Simulation summary

We ran GGA-PBE on a cuprite cuprous oxide(111) slab (slab thickness = 7.5 Å) and found that its ionization energy is 4.9 eV. As measured, it has an ionisation energy of 5.78 eV ((111) face, 90 K, 6 eV laser photoemission).

When a two-dimensional structure of GeP3Si2 is calculated with HSE06@PBE (remark: doubtful: the result may have an error that comes from the set-up or the analysis), the ionization energy is 6.2 eV.

When the (11-20) surface of CuFeOSe (space group P3m1) (7.0 Å film) is calculated with r²SCAN (remark: not the ground state; doubtful), the D(E) averaged from about 0.2 eV below to about 0.2 eV above EF is 0.242 states/eV per atom and the spin polarization near the Fermi level is 53.10 %.

We ran LDA on a two-dimensional structure of Hf2S6Sn (space group C2/m) (1 layer thick) (remark: doubtful: it includes the strain energy of another functional's geometry) and found that its E_form is -1.2 eV/atom.

We ran RPBE on the (001) facet of stishovite (silica) (slab thickness = 5.4 Å) (remark: doubtful: it includes the strain energy of another functional's geometry) and found that its E_surf is 0.6 J/m². Experiment gives SiO2 (phase not stated) a mean surface energy of 0.287 J/m² (surface free energy in vacuo).

When Nb substituting for Ti in rutile TiO2 (space group P42/mnm) (1 in 8) is calculated with r2SCANh (remark: doubtful: the moment doesn't fit the electron count, so bands are partly filled on this k-mesh), the calculated largest energy gap near the Fermi level is 2.740 eV, the calculated HOMO-LUMO gap is 0.000 eV, the total magnetization of the cell is 0.750 μB and the maximum local spin moment is 0.120 μB. In the lab, undoped TiO2 (rutile, P42/mnm) shows a band gap of 3.05 eV.

We ran vdW-DF-cx on a two-dimensional structure of antimony selenide (space group Pnma) (number of layers: 2) and found that its ionization energy is 5.1 eV. In experiments on Sb2Se3 (orthorhombic, Pbnm setting, Pnma), the ionisation energy is 5.13 eV ((100) face, XPS valence band edge and secondary electron cut-off).

When the (001) facet of carobbiite (potassium fluoride) (slab thickness = 13.5 Å) is calculated with PBE+D3, the E_surf is 0.3 J/m².

We ran rev-vdW-DF2 on a neutral Mo vacancy (site 4 of 4) in Mo4SeTe7 (space group P3m1) (36-atom cell) (remark: doubtful) and found that its total magnetization of the cell is 0.346 μB and its maximum local spin moment is 0.033 μB.

When bismuth replacing cadmium (BiCd) in CdPbSSe (space group P3m1) (1 out of 9) is calculated with rev-vdW-DF2 (remark: doubtful), the substitution energy E_sub is 0.8 eV.

When a NiPd3(001) slab (space group C2/c) (slab thickness = 6.6 Å) is calculated with LDA, the work function Φ is 5.5 eV.

We ran GGA-PBE on the (11-20) surface of BaPtSb (space group P-6m2) (4.6 Å film) and found that its work function Φ is 3.5 eV.